Computed values

Calculations on rhombohedral BaB$_{2}$ZrO$_{6}$ [R$\bar{3}$, rhombohedral] (biaxially strained by +2% in the (0001) plane) with PET-MAD-S 1.6 (machine-learned potential) yield an energy difference ΔE with respect to the unstrained lattice of 6.781 meV per atom and an average in-plane stress (tensile positive) of 4.286 GPa.
With PBEsol, we obtain for cubic TaNiSi [F$\bar{4}$3m, cubic] (remark: without LO-TO splitting) a highest Γ-point phonon frequency of 309 cm⁻¹.
With PBE, we obtain for Co4SnSb12 [Im-3] a net spin moment of 0.00 μB per atom.
Calculations on cubic ruthenium dioxide (RuO$_{2}$) [Fm$\bar{3}$m, cubic] (under an applied pressure of 3 GPa) with PBEsol yield a density of 8.200 g/cc, a mean nearest-neighbour distance of 2.061 Å and a shortest interatomic distance involving Ru of 2.061 Å. As measured, RuO2 (rutile, P42/mnm) at ambient pressure has a density of 6.97 g/cm³.
With PBEsol, we obtain for orthorhombic CaYb [Pmmn, orthorhombic] a d$_{max}$ from Ca to its first coordination shell of 3.829 Å.
With r2SCANh, we obtain for orthorhombic CdMgSSe [Pmm2, orthorhombic] a theoretical bandgap energy of 2.73 eV.
With PBE, we obtain for trigonal TaRu$_{3}$N$_{4}$ [P$\bar{3}$m1, trigonal] an electronic density of states near the Fermi level (within about 0.2 eV) of 0.784 states/eV per atom and a spin polarization around the Fermi energy of -11.93 %.
With WC, we obtain for 2H-silicon carbide [P6$_{3}$mc, hexagonal] (input structure: wurtzite (B4)) a heat of formation of -0.25 eV/atom. Measurements on SiC (β, cubic, F-43m) find a formation enthalpy of -65.3 kJ/mol (298 K).
With r²SCAN, we obtain for rhombohedral SnGeSb$_{4}$S$_{8}$ [R$\bar{3}$m, rhombohedral] an electron band mass of 0.25 m₀.
Calculations on trigonal Nb$_{6}$WC$_{2}$O$_{5}$ [P3m1, trigonal] with PBEsol yield an electronic density of states near the Fermi level (within about 0.4 eV) of 0.342 states/eV per atom.
Calculations on orthorhombic Co$_{3}$NiSi$_{8}$ [Cmmm, orthorhombic] (biaxially strained by -1% in the (010) plane) with PBE yield an a of 7.508 Å, a unit-cell edge length b of 10.88 Å, a unit-cell edge length c of 3.758 Å, a density of 4.977 g/cc, a mean nearest-neighbour distance of 2.308 Å and a min. Si–1NN distance of 2.300 Å.
With PBEsol, we obtain for CoCuAl2 [P4/mmm] a V/N of 12.1 Å3/atom.
With PBEsol, we obtain for monoclinic Li$_{3}$Cu$_{4}$NbO$_{8}$ [C2/m, monoclinic] (+1.2% strain applied along the [001] axis) a V/N of 9.6 Å3/atom.
Calculations on trigonal CdGe$_{2}$SnO$_{5}$ [P3m1, trigonal] with optB88-vdW yield a heat of formation of -1.14 eV/atom.
With LDA, we obtain for 2H-CuInO2 [P63/mmc] (-2.4% biaxial strain in the (0001) plane) an energy difference ΔE with respect to the unstrained lattice of 9.811 meV per atom and an average in-plane stress (tensile positive) of -5.130 GPa.
With GFN1-xTB (tight binding), we obtain for rock-salt AgCl [Fm-3m] (-3% biaxial strain in the (110) plane) a theoretical bandgap energy of 1.71 eV. In experiments on unstrained AgCl (Fm-3m), the band gap is 3.25 eV.